Sr-Ag-In-Sn compound SrAgIn2Sn [I4mm, No. 107], (1 0 0) facet, film 9.2 angstroms in thickness | BEEF-vdW (remark: doubtful: it includes the strain energy of another functional's geometry) | surface energy per unit area: 0.51 J m-2
Ba-Ca-Mg-In compound BaCa2Mg2In2 [R-3m, No. 166], (11-20) facet, film 12.7 angstroms in thickness | HSE | computed E_gap: 0.00 eV
Nb5O2 (niobium oxide) [I4/mmm, No. 139] | MVS | N(E) within ~0.4 eV of E_F: 0.557 states/eV per atom
SnCs2Cl4Br2 (1 0 0) [I4/mmm, No. 139], film 7.5 angstroms in thickness | HSE | surface energy per unit area: 0.08 J m-2
Pt-Cu-Zn-Sn compound PtCuZn3Sn2 [P63/mmc, No. 194], Sn-site Mg, 1 out of 12 | r2SCAN+SOC (remark: doubtful: it includes the strain energy of another functional's geometry) | substitution energy: -0.83 eV
Ga2MgGeN4 [Pmm2, No. 25] | HSE | median of the optical transition energies: 9.178 eV
La2Cr2C3 (lanthanum chromium carbide) [C2/m, No. 12], neutral N interstitial, 28-atom supercell | r2SCAN+SOC | N(E) within ~0.4 eV of E_F: 0.625 states/eV per atom
Ta-Ni-Al compound TaNi2Al5 [I4/mmm, No. 139], (1 0 0) facet, film 9.8 angstroms in thickness | SG4 (remark: doubtful: it includes the strain energy of another functional's geometry) | surface energy per unit area: 1.98 J m-2
Ir-Sn compound Ir5Sn7 [I4mm, No. 107], Sn-site In (site 1 of 3), 1 out of 21 | HSE | N(E) within ~0.4 eV of E_F: 0.301 states/eV per atom
Ca6RuO8 (calcium ruthenium oxide) [I4/mmm, No. 139], neutral H interstitial, vs. pure elements, 30 atoms/cell | BEEF-vdW (remark: doubtful: it includes the strain energy of another functional's geometry) | formation energy: 0.39 eV
CsMnCl3 [Pm-3m], neutral Cl vacancy, 40-atom cell | GGA-PBEsol (remark: doubtful) | total spin magnetic moment of the cell: 0.000 μ_B | maximum local spin moment: 4.271 μ_B
Pt-Ag compound Pt3Ag2 [I4/mmm, No. 139] | r2SCAN+D3(BJ)+SOC | N(E) within ~0.2 eV of E_F: 0.941 states/eV per atom
Ti-Au compound Ti2Au [I4/mmm, No. 139], (0 0 1) facet, film 5.6 angstroms in thickness | r²SCAN | mean distance to the closest neighbouring atom: 2.809 Å | height difference between the highest and lowest nuclei in the film: 3.662 Å | minimum interatomic distance: 2.809 Å
SrRh2P2 (strontium rhodium phosphide) [P3221, No. 154], neutral Sr monovacancy, vs. pure elements, 30 atoms/cell | r²SCAN | formation energy: 3.98 eV
CaCo2As2 (calcium cobalt arsenide) [P4/nmm, No. 129], (1 0 0) facet, film 6.1 angstroms in thickness | optPBE-vdW | work function φ: 4.10 eV
IrCo3Si2 (iridium cobalt silicide) [Pmc21, No. 26], neutral Si monovacancy (10-fold site), 24-atom supercell | HSE | N(E) within ~0.4 eV of E_F: 0.203 states/eV per atom | spin polarization near E_F: -0.72 % | total spin magnetic moment of the cell: 16.97 μ_B | maximum local spin moment: 1.964 μ_B
Cs2CeI6 (cesium cerium iodide) [Fm-3m, No. 225], (1 1 1) facet, film 20.3 angstroms in thickness | HSE (remark: doubtful: it includes the strain energy of another functional's geometry) | surface energy per unit area: 0.03 J m-2
Au-Zn compound AuZn5 [P-62m, No. 189] | GGA-PBEsol | formation energy per atom: -0.12 eV atom⁻¹
La2PtPd, (11-20) film, about 8 Å thick ({110} on the underlying cubic axes) | r²SCAN | work function φ: 3.19 eV
Nb5Ir4Pd [P4/mmm], (101) surface, 8.4 Å film | r²SCAN | mean distance to the closest neighbouring atom: 2.684 Å | height difference between the highest and lowest nuclei in the film: 7.654 Å | minimum interatomic distance: 2.604 Å
zinc-blende MgTe, Mg-site Hf, 1 out of 16 | PBEsol0 | computed largest eigenvalue gap in the neighborhood of the Fermi level: 2.460 eV | computed HOMO-LUMO gap: 1.456 eV | total spin magnetic moment of the cell: 2 μ_B | maximum local spin moment: 1.089 μ_B; vs lab value: undoped MgTe (F-43m): band gap = 3.67 eV (2 K)
MgY2HfO6 [P21/c] | r2SCAN+D3(BJ) | m_e*: 1.11 m_e
Hf5ZrC6 (hafnium zirconium carbide) [P-3m1, No. 164], neutral H interstitial, 36-atom supercell | rMS-RPBEl | N(E) within ~0.4 eV of E_F: 0.135 states/eV per atom
LaBiAl2O6 (lanthanum bismuth aluminum oxide) [R3, No. 146], Bi-site Pb, 1 out of 4 | r²SCAN | total spin magnetic moment of the cell: 1 μ_B | maximum local spin moment: 0.180 μ_B
AgSn4Sb5 (silver tin antimonide) [I4/mmm, No. 139], Sn-site Si (site 2 of 2), 1 out of 20 | GGA-PBEsol (remark: doubtful: the cells may differ in a second way, such as a distortion that only some of them made, so their differences needn't come from the stated change) | N(E) within ~0.4 eV of E_F: 0.479 states/eV per atom
Ti2NbIn [P4/mmm] | MACE-MPA-0 (machine-learned potential) | mean atomic volume: 18.5 Å3/atom
Pb5MgSSe5 [P2/m, No. 10] | rev-vdW-DF2 | computed largest eigenvalue gap in the neighborhood of the Fermi level: 0.371 eV | computed HOMO-LUMO gap: 0.371 eV
Sr2CoAuN (strontium cobalt gold nitride) [P4/mmm, No. 123], neutral Co monovacancy, 30-atom supercell | HSE (remark: doubtful) | total spin magnetic moment of the cell: 1.211 μ_B | maximum local spin moment: 1.672 μ_B
Cr-Mn-Ni compound CrMn2Ni [P4/mmm, No. 123], Cr-site W, 1 out of 8 | optB88-vdW (remark: doubtful: the average over energy may be far from the value at the Fermi level itself, and can even change the other way) | spin polarization near E_F: -30.60 %
Mg-Sc-Ga compound MgScGa [P63/mmc, No. 194] | GGA-PBEsol | B_0: 70 GPa
LiBa2AlS4 [P21/m], (100) surface, 13.7 Å film | optB88-vdW (remark: doubtful: it includes the strain energy of another functional's geometry) | surface energy per unit area: 0.78 J m-2
Ba-Ag-Zn compound Ba2AgZn7 [P-4m2, No. 115], Zn-site Cd (site 3 of 5), 1 out of 28 | MACE-MPA-0 (machine-learned potential) | substitution energy: -0.04 eV